Calculated properties

C4Ge3Si (P-43m) by r²SCAN => cell volume per atom 11.6 A^3/atom
Os-Ga compound OsGa3 (P42/mnm), (001) surface, t_film = 6.7 Å by PBEsol => surface energy per unit area 2.09 J/m2
Ba2Cu2PSb (P-6m2) by PBE => N(E) within ~0.4 eV of EF 0.237 states/eV per atom
α-sodium cobalt oxide(11-20) surface, t_film = 8.7 Å by PBEsol => workfunction 3.32 eV
yttrium nickel boride YNi4B (P6/mmm), Sc_Y center (18-fold site), 25% Sc-doped by PBEsol => cell length a 4.882 Å, lattice constant c 6.864 Å, mean dopant-site bond length (CN = 18) 2.818 Å, volumetric strain based on volume per atom -1.408 %
Al6As5P (P31m) by HSE06 => calculated electronic band gap 2.46 eV
CuGaS2 (Pmn21) by r²SCAN => N(E) within ~0.4 eV of EF 0.033 states/eV per atom
In2NP (P3m1), (11-20) surface, 3.9 Å film by HSE06 => electron affinity (EA) 3.49 eV
fcc magnesium(311) surface, t_film = 6.8 Å by PBEsol+D3(BJ) => calculated electronic band gap 0.00 eV [experiment: bulk Mg (phase not stated): band gap = 0 eV (a metal, no gap)]
BiSbTe3 (P21/m), two-dimensional (2D) nanosheet, layer number N = 1 by optB86b-vdW => electron affinity (EA) 4.39 eV
C2Nb4PS (P-6m2), S_P^× center, +2.4% biaxial strain in the (0001) plane, 32-atom supercell by LDA => N(E) within ~0.4 eV of EF 0.401 states/eV per atom
PdSe2 (Pa-3), (001) surface, 12.4 Å film by LDA => calculated electronic band gap 0.00 eV [experiment: bulk PdSe2 (Pbca): band gap = 0.4 eV (powder, resistivity)]
wurtzite cadmium selenide(11-20) surface (P63mc), t_film = 4.3 Å by PBEsol => average distance from each atom to its closest neighbor 2.555 Å, slab thickness d between the centres of the outermost atoms 2.579 Å, smallest interatomic separation 2.555 Å
AlAs4BGa2(11-20) surface (P3m1), t_film = 9.6 Å by PBEsol => electron affinity (EA) 4.18 eV
silver tin antimonide Ag6SnSb (Pmm2), Sb_Ag^× center (site 3 of 4), pure-element reservoirs, 32-atom supercell by PBE => E_form 0.93 eV
gallium zinc aluminum oxide GaZnAlO4 (R3m), V_O^× center (next to 1 Ga and 3 Zn), 28-atom supercell by PBEsol => average outward breathing displacement of the defect's nearest neighbours -0.112 Å, maximum host-atom displacement 0.387 Å
CaGaGeH(11-20) surface (P3m1), t_film = 6.2 Å by revPBE (remark: doubtful: it includes the strain energy of another functional's geometry) => surface energy per unit area 0.63 J/m2
Ga3P2As (Cmc21), (110) surface, 3.8 Å film by PBEsol => electron affinity (EA) 3.66 eV
beta-germanium nitride(0001) surface (P63/m), t_film = 4.6 Å by PBE0@PBE => electron affinity (EA) 5.04 eV
Au4In3Sn (Pmm2), Ag substituting for Au (next to 2 Au, 3 In and 4 Sn), 6.25% Ag by PBE => N(E) within ~0.4 eV of EF 0.344 states/eV per atom
AsGaInP(010) surface (Cm), t_film = 8.2 Å by PBE+D3 => electron affinity (EA) 3.94 eV
gallium aluminum nitride GaAlN2, slab cut parallel to the (11-20) plane, thickness ~8 Å, In replacing the outermost Ga atoms by LDA => calculated electronic band gap 1.42 eV
Al3GaTe2SeS, sheet by PBE (remark: doubtful) => electron affinity (EA) 3.98 eV
magnesium cadmium mercury telluride Mg2Cd3HgTe6 (C2) by LAK (remark: doubtful: it includes the strain energy of another functional's geometry) => heat of formation -0.62 eV/atom
alpha-cesium chloride (Pm-3m), F_i^× center, 32-atom supercell by HSE06 => calculated widest band gap in the vicinity of the Fermi level 4.355 eV, calculated highest occupied to lowest unoccupied eigenvalue gap 1.924 eV, cell spin magnetic moment 1 μ_B, highest spin moment of any atom 0.440 μ_B [experiment: undoped CsCl (Pm-3m): band gap = 8.3 eV]
Hf2ZrS4Te2, neutral Te-on-Hf antisite in a sheet, 36-atom cell, from the pure elements by PBEsol => E_form 4.33 eV
C3Ge2Si5 (I-4m2), In_Si center (site 3 of 3), 20% In-doped by PBEsol => N(E) within ~0.4 eV of EF 0.159 states/eV per atom
ThCoSi3 (I4mm), (100) surface, 12.4 Å film by r²SCAN => N(E) within ~0.2 eV of EF 0.371 states/eV per atom
Si6CN7 (Pm), far pair by PBEsol => cell length a 7.665 Å, b-axis length 5.895 Å, lattice constant c 7.658 Å, shortest C–C distance 5.123 Å
In2Ga4Se3S3, sheet by RPBE => calculated electronic band gap 1.64 eV
indium gallium aluminum arsenide In2Ga2AlAs5 (R3m), In_As^× center (next to 1 Al and 3 In), 40-atom supercell by PBEsol (remark: doubtful) => cell spin magnetic moment 0.171 μ_B, highest spin moment of any atom 0.012 μ_B
BiGeSbTe4 (R3m) by rev-vdW-DF2 => hole effective mass (harmonic mean over directions) 0.065 m₀